Computed values

compound & symmetry & case & theory & remark & VBM depth below vacuum [eV] & experiment \\
\hline
sphalerite (ZnS) & - & (110) slab, 7.7 Å thin film & r²SCAN & - & 6.37 & ionisation energy 7.5 eV ((110) face, photoemission) \\
beta-InSe & P63/mmc & sheet, 2 layers & PBE+D3(BJ) & - & 5.66 & - \\
BAs & P6$_{3}$/mmc, No. 194 & atomically thin sheet, 2L & rev-vdW-DF2 & - & 5.15 & - \\
Ta$_{2}$O$_{5}$ (010) surface & Cmmm, No. 65 & 6.6 Å thin film & BLYP & - & 5.16 & - \\
TiMgO$_{3}$ (100) surface & C2/m, No. 12 & 19.0 Å thin film & PBE+U & - & 7.32 & - \\
GeSb$_{2}$Se$_{4}$ & - & atomically thin sheet & rev-vdW-DF2 & doubtful & 5.01 & - \\
HfSnSeS3 & - & sheet & GGA-PBE & - & 6.42 & - \\
K2MgH2F2 & I4/mmm & (001) surface, 6.6 Å film & HSE06@PBE & - & 5.08 & - \\